DFT-HSE06 run on cubic LiPF₆ (lithium hexafluorophosphate) (Fm3̄m, No. 225) (remark: without LO-TO splitting) finished: top zone-centre optical mode = 837 cm^-1
DFT-HSE06 run on cubic MgScCuZn (F4̄3m, No. 216) finished: electronic DOS in a window of about ±0.2 eV centered on the Fermi energy = 0.453 states/eV per atom, average band velocity magnitude at E_F = 6.403 10⁵ m/s, Hill-averaged shear modulus G_H = 44.32 GPa, Young's modulus (Voigt–Reuss–Hill average) = 110.7 GPa, elastic constant C11 = 106.9 GPa, elastic constant C12 = 56.67 GPa
r2SCAN+rVV10 run on trigonal Si₅C (P3m1, No. 156), +1.6% biaxial strain parallel to (0001) finished: electronic DOS in a window of about ±0.2 eV centered on the Fermi energy = 0.046 states/eV per atom, total energy per atom referenced to zero strain = 5.647 meV/atom, average in-plane stress (σ_xx + σ_yy)/2 (tensile > 0) = 3.421 GPa
r2SCAN+SOC run on orthorhombic K₂Al₂Po₃Te (Fmm2, No. 42) finished: formation energy per atom = -0.71 eV atom⁻¹
PBEsol+SOC run on CeAu2Cd (Fm-3m) finished: magnetization M = 0.01 μ_B/atom
LDA (VWN) run on PbGe7 (P-4m2) finished: electronic DOS in a window of about ±0.2 eV centered on the Fermi energy = 0.107 states/eV per atom
DFT-r2SCAN run on SrSO4 (I41/amd) (remark: without LO-TO splitting) finished: top zone-centre optical mode = 1106 cm^-1 [experiment: SrSO4 (Pnma): highest zone-centre phonon = 1190 cm⁻¹ (295 K, Raman spectroscopy)]
PET-OMAD-S+D3(BJ) (machine-learned potential) run on tetragonal CaMgSe₂ (P4/mmm, No. 123) finished: V/N = 22.0 Å³ per atom
mBJ run on trigonal CdZnSSe (P3m1, No. 156), -0.8% biaxial strain parallel to (0001) finished: calculated E_g = 2.58 eV [experiment: Cd0.5Zn0.5S0.5Se0.5 (wurtzite, P63mc): band gap = 2.43 eV (film, 300 K, optical transmission)]
DFT-HSE06 run on tetragonal W₂Si (I4/mcm, No. 140) (remark: without LO-TO splitting) finished: top zone-centre optical mode = 498 cm^-1
DFT-PBEsol run on Na3LuBr6 (R3) finished: ε(0) = 6.9
r2SCAN+D3(BJ) run on triclinic Nb₂O₂IBr₃ (P1, No. 1), +2% strain applied along the [010] axis (remark: without LO-TO splitting) finished: top zone-centre optical mode = 487 cm^-1
DFT (LDA) run on tetragonal KBiW₂O₈ (potassium bismuth double tungstate) (I4̄, No. 82) finished: calculated E_g = 3.06 eV
DFT-PBEsol run on Cr4Te3Se5 (R3) finished: electronic DOS in a window of about ±0.4 eV centered on the Fermi energy = 0.528 states/eV per atom, electron spin polarization in an energy window around E_F = -10.19 %, Hill-averaged shear modulus G_H = 51.53 GPa, Young's modulus (Voigt–Reuss–Hill average) = 128.1 GPa, highest Gamma-point phonon wavenumber of the calculated cell = 263.3 cm^-1, largest local spin magnetic moment μ_spin = 2.520 Bohr magnetons
DFT (LDA) run on monoclinic PbB₂SeS₃ (C2, No. 5) finished: formation energy per atom = -0.49 eV atom⁻¹
DFT-PBEsol run on orthorhombic MnCoPtNi (Pmmm, No. 47), +1.5% biaxial strain parallel to (001) finished: electronic DOS in a window of about ±0.2 eV centered on the Fermi energy = 1.185 states/eV per atom, average band velocity magnitude at E_F = 2.577 10⁵ m/s, electron spin polarization in an energy window around E_F = 25.97 %, largest local spin magnetic moment μ_spin = 2.928 Bohr magnetons, total energy per atom referenced to zero strain = 5.639 meV/atom, average in-plane stress (σ_xx + σ_yy)/2 (tensile > 0) = 4.796 GPa
DFT (LDA) run on trigonal Sn₃Se₄Te₂ (P3̄m1, No. 164) finished: electronic DOS in a window of about ±0.2 eV centered on the Fermi energy = 0.257 states/eV per atom
DFT-PBEsol run on TiFeCoSi (F-43m), -0.75% biaxial strain in the (001) plane (remark: without LO-TO splitting) finished: top zone-centre optical mode = 345 cm^-1
DFT-HSE06 run on orthorhombic MgCd₃SeTeS₂ (Amm2, No. 38) finished: average bond length from S to its 4 closest atoms = 2.556 Å
DFT-HSE06 run on Ag2CdGeS3Se (Cm) finished: average nearest-neighbor distance at the 4-coordinate Ag site = 2.585 Å
MACE-MPA-0 (machine-learned potential) run on ZrPtPdIn (Imm2) finished: V/N = 18.4 Å³ per atom
DFT (LDA) run on tetragonal Hg₄S₂SeTe (I4̄, No. 82) finished: V/N = 27.7 Å³ per atom
DFT-HSE06 run on Sn6SiO8 (F-43m), at 2.5 GPa finished: V/N = 17.7 Å³ per atom [experiment: Sn6SiO8 (P63mc) at ambient pressure: volume = 18.77 Å³/atom (diffraction)]
DFT-HSE06 run on tetragonal Mg₃Cu₂Pb (P4/mmm, No. 123) finished: K_0 = 52 GPa
PET-MAD-S 1.6 (machine-learned potential) run on MgAgF4 (I4/mcm) finished: V/N = 11.6 Å³ per atom
PET-OMAD-S (machine-learned potential) run on rhombohedral NaSr₂TlCl₆ (R3, No. 146) finished: formation energy per atom = -2.05 eV atom⁻¹
MACE-MPA-0 (machine-learned potential) run on monoclinic In₄BAs₂PSb₂ (Cm, No. 8), -1.6% biaxial strain parallel to (001) finished: V/N = 27.3 Å³ per atom
PBEsol+D3(BJ) run on anticotunnite dilithium sulfide finished: calculated direct band gap = 4.006 eV
DFT (LDA) run on orthorhombic PtGe₂ (platinum digermanide) (Pnnm, No. 58) finished: V/N = 17.3 Å³ per atom [experiment: volume = 17.39 Å³/atom (diffraction)]
rigid-ion Morse (force field) run on orthorhombic Sr₂Mg₃O₅ (Immm, No. 71) finished: V/N = 13.1 Å³ per atom
MS2 run on tetragonal W₂Ir₃Zn (P4/mmm, No. 123) finished: formation energy per atom = -0.31 eV atom⁻¹
DFT-HSE06 run on In3BN2P2 (P-4m2) (remark: without LO-TO splitting) finished: top zone-centre optical mode = 665 cm^-1